Computed values

crystal, space group, case, method, remark, result, experimental value
Al2InCu3, #123, -, r²SCAN+rVV10, -, formation energy -0.06 eV/atom, -
Ba2LuPO6, Fm-3m, +0.8% biaxial strain in the (001) plane, DFT-PBEsol, without LO-TO splitting, ω_max(Γ) 741 1/cm, -
MgMoO4, I41/amd, -, DFT-HSE06, doubtful: it includes the strain energy of another functional's geometry, formation energy -2.22 eV/atom, "MgMoO4 (C2/m): formation enthalpy -1400 kJ/mol (298 K, Kubaschewski's thermochemical tables)"
GaNi3Si2, #191, -, DFT-PBEsol, -, "elastic stiffness coefficient c33 353.6 GPa; elastic stiffness coefficient c44 76.66 GPa; isotropically averaged Drude plasma energy 4.963 eV; unscreened plasma energy in the basal plane 3.440 eV; c-axis Drude plasma frequency 7.086 eV; product of resistivity and electron mean free path, averaged over directions 13.67 10⁻¹⁶ Ω m²", -
ZnPtCoTa, #119, -, DFT-r2SCAN, -, ρ_calc 14.90 g/cm³; nearest-neighbor distance averaged over all atoms 2.677 angstrom; lattice parameter along the a axis 3.896 angstrom; c 7.347 angstrom; average distance from the Co site to its 12 nearest neighbors 2.703 angstrom, -
NbKTe2, #194, -, PET-OMat-S+D3(BJ) (machine-learned potential), -, elastic stiffness coefficient c44 32.17 GPa; Hill-averaged Poisson ratio 0.261; longitudinal sound velocity vl (polycrystalline) 3.902 km/s; transverse elastic wave velocity in the polycrystal 2.219 km/s; Debye temperature from elastic constants 243.4 K, -
NiMnHf2, #71, -, mBEEF, -, calculated bandgap energy 0.00 eV, -
LiInSb, P-3m1, -, PET-MAD-S 1.6 (machine-learned potential), -, formation energy -0.44 eV/atom, -